First-principles data

LAK predicts that Hf6CN5 [P-3m1] (remark: doubtful: it includes the strain energy of another functional's geometry) has a formation energy of -1.7 eV atom⁻¹.
LDA gives Ge1 Hf1 O8 Si1 Sn1 [I-4m2, #119] a formation energy of -2.8 eV atom⁻¹.
MACE-MPA-0+D3(BJ) (machine-learned potential) gives ordered Al2S1.5Se1.5 [P2/m, #10] (uniaxially strained by +1.5% along [100]) a strain energy Es of 1.495 meV/atom and a σ (uniaxial, tension positive) of 1.579 GPa.
PBEsol predicts that hexagonal Mg2Ni ((10-10) in-plane biaxial strain of +0.75%) has a density of electronic states g(E) within roughly 0.4 eV on either side of the Fermi level of 0.503 states/eV per atom, a strain energy Es of 0.821 meV/atom and an average in-plane stress (tensile positive) of 1.057 GPa.
SevenNet-0 (machine-learned potential) gives CdP4 [P21/c] a V/N of 21 Å^3/atom. Experimentally, CdP4 (P21/c) has a volume of 20.67 Å³/atom (diffraction).
PBE predicts that Cd3In2SnO8 [Cm] has a V/N of 15 Å^3/atom.
PBEsol predicts that Pt3Cd3Al2 [Pmm2] has a V/N of 16 Å^3/atom.
rev-vdW-DF2 gives Mg2 N2 Sr1 [P-3m1, #164] a computed band gap Eg of 1.7 eV.
PBEsol gives ordered Zr0.5Ti0.5Si2 [C2/m, #12] a density of electronic states g(E) within roughly 0.4 eV on either side of the Fermi level of 0.271 states/eV per atom.
rigid-ion Morse (force field) predicts that GeSi2O6 [C2] (+3% uniaxial strain along [100], other dimensions held) has a strain energy Es of 2.887 meV/atom and a σ (uniaxial, tension positive) of 2.344 GPa.
PBEsol gives Zn5S3Se2 [R3m] (at 3 GPa) a CBM effective mass of 0.15 mₑ.
revPBE predicts that Cr1 O6 W1 [P4/mmm, #123] has a density of electronic states g(E) within roughly 0.2 eV on either side of the Fermi level of 0.436 states/eV per atom, a shear modulus (VRH average) of 112.3 GPa, an isotropic Young's modulus in the Voigt–Reuss–Hill (VRH) scheme of 286.1 GPa, an elastic stiffness constant C11 of 524.9 GPa, an elastic stiffness constant C12 of 53.97 GPa and an elastic stiffness constant C13 of 54.90 GPa.